Simulation summary

1. Al3Ca (001) surface (Cmcm): DFT-r2SCAN surface energy γ 0.71 J/m^2
2. MgWSiO6 (P312): DD-r2SCANH with spin-orbit coupling offset of the lowest direct gap above the band gap computed with DD-r²SCANH 0.45 eV
3. Cr3Lu2O12 (Fddd): DFT-r2SCAN net magnetization 0.00 μ_B/atom
4. molybdenum(VI) sulfide (102) surface (P21/m): r2SCAN+rVV10 surface energy γ 0.25 J/m^2
5. zirconium(IV) molybdate (C2/c): DFT-r2SCAN modulus of rigidity 46 GPa, modulus of elasticity in tension 120 GPa
6. CaI3In (Pnma), H_i center: the study of a defect in DD-RSH-CAM (with r2SCAN's lattice and size correction) donor level below the CBM (DD-RSH-CAM) 2.49 eV, defect acceptor level above the VBM (DD-RSH-CAM) 1.79 eV, depth of the deepest CTL from the closest band edge (DD-RSH-CAM functional) 1.79 eV, E_f(H_i⁺) at the VBM (DD-RSH-CAM, relative to H2 gas) 0.46 eV
7. Co3Th (Cmcm): DFT-r2SCAN largest site-resolved magnetic moment 1.81 Bohr magnetons, volume magnetization μ0M 0.00 T, abs(P(EF)) 0.00 %
8. Si3C3H (R-3m): r2SCAN+rVV10 bulk modulus B 105 GPa
9. AsHf16Li32N31 (P3m1), V_N (q = 0) center: DFT-r2SCAN ΔM_tot per vacancy 0.00 Bohr magnetons
10. As2Si2Ti5 (Cmce): DFT-r2SCAN volume 15.7 Å³ per atom
11. lanthanum lutetium oxide (R-3), site: La1: an estimate of Ce³⁺'s light (PBEsol ΔSCF and a learned potential's force constants, scaled to measurement) estimated Eem (Ce³⁺, 5d→4f) 0.96 eV
12. Hf2O13Sn4Ta2 (P1): DFT-r2SCAN (remark: with spin-orbit coupling) signed distance to the hull of all other phases (positive above) 51 meV atom⁻¹
13. PRhSi (011) surface (Pmn21): DFT-r2SCAN surface energy γ 1.50 J/m^2
14. A15 Mo3Pt (Pm-3n): DFT-r2SCAN formation energy -0.11 eV per atom
15. Al3Hf2Ni (R-3m): DFT-r2SCAN bulk modulus B 140 GPa
16. COZr2 (Fd-3m): DFT-r2SCAN modulus of rigidity 125 GPa, modulus of elasticity in tension 313 GPa